Hf<sub>3</sub>InN in Pmmm, no. 47 by HSE06 → density of states within about 0.2 eV of the Fermi level 0.433 states/eV per atom
Pd<sub>5</sub>Zn in Cmmm, no. 65 by optB86b-vdW → density of states within about 0.2 eV of the Fermi level 1.065 states/eV per atom
Sc<sub>2</sub>SbTe in P4/mmm, no. 123 by PBEsol → density of states within about 0.2 eV of the Fermi level 0.482 states/eV per atom, mean Fermi velocity 5.482 10⁵ m/s, shear modulus (Hill average) 39.86 GPa, Young's modulus (Hill average) 101.0 GPa, elastic constant C11 120.7 GPa, elastic constant C12 75.52 GPa
TaRu<sub>3</sub> in P6<sub>3</sub>/mmc, no. 194 by MS-PBEl → density of states within about 0.2 eV of the Fermi level 1.229 states/eV per atom
ZrMoC<sub>2</sub> in R3m, no. 160 by BLYP → density of states within about 0.2 eV of the Fermi level 0.069 states/eV per atom
Ti<sub>5</sub>Ag<sub>3</sub> in P-4m2, no. 115 by r2SCAN → density of states within about 0.2 eV of the Fermi level 0.968 states/eV per atom, spin polarisation near the Fermi level 14.70 %
TaPd<sub>2</sub>Ni in P4/mmm, no. 123 by r²SCAN+rVV10 → density of states within about 0.2 eV of the Fermi level 1.186 states/eV per atom, mean Fermi velocity 2.165 10⁵ m/s, spin polarisation near the Fermi level 45.35 %, largest spin moment on one atom 0.324 μB
CuPt-ordered Ga<sub>2</sub>AsSb by PBEsol → density of states within about 0.2 eV of the Fermi level 0.029 states/eV per atom, shear modulus (Hill average) 34.73 GPa, Young's modulus (Hill average) 86.94 GPa, elastic constant C11 108.8 GPa, elastic constant C12 35.26 GPa, elastic constant C13 29.12 GPa
Zr<sub>2</sub>Nb<sub>2</sub>VN<sub>5</sub> in P3m1, no. 156 by LDA → density of states within about 0.2 eV of the Fermi level 0.368 states/eV per atom
D019 Fe3Sn in P63/mmc, +2.4% biaxial strain in the (0001) plane, other dimensions held by r2SCAN → density of states within about 0.2 eV of the Fermi level 0.543 states/eV per atom, spin polarisation near the Fermi level -36.01 %, largest spin moment on one atom 2.857 μB, energy relative to the unstrained cell 12.43 meV/atom, mean in-plane stress, positive in tension 5.364 GPa [experiment: unstrained Fe3Sn (P63/mmc): ordered moment 2.27 μB (single crystal, for Fe, 2 K, SQUID saturation magnetisation per Fe)]
ZrCo<sub>3</sub>Al<sub>2</sub> in P4/mmm, no. 123 by LDA → density of states within about 0.2 eV of the Fermi level 0.588 states/eV per atom
Ag<sub>2</sub>Si in R-3m, no. 166, same cell size and shape as Li<sub>2</sub>Si by PBEsol → density of states within about 0.2 eV of the Fermi level 0.246 states/eV per atom, Drude plasma energy (mean over directions) 5.803 eV, Drude plasma energy (in the basal plane) 6.306 eV, Drude plasma energy (along c) 4.636 eV, resistivity times mean free path, ρλ (mean over directions) 14.29 10⁻¹⁶ Ω m², resistivity times mean free path, ρλ (in the basal plane) 12.20 10⁻¹⁶ Ω m²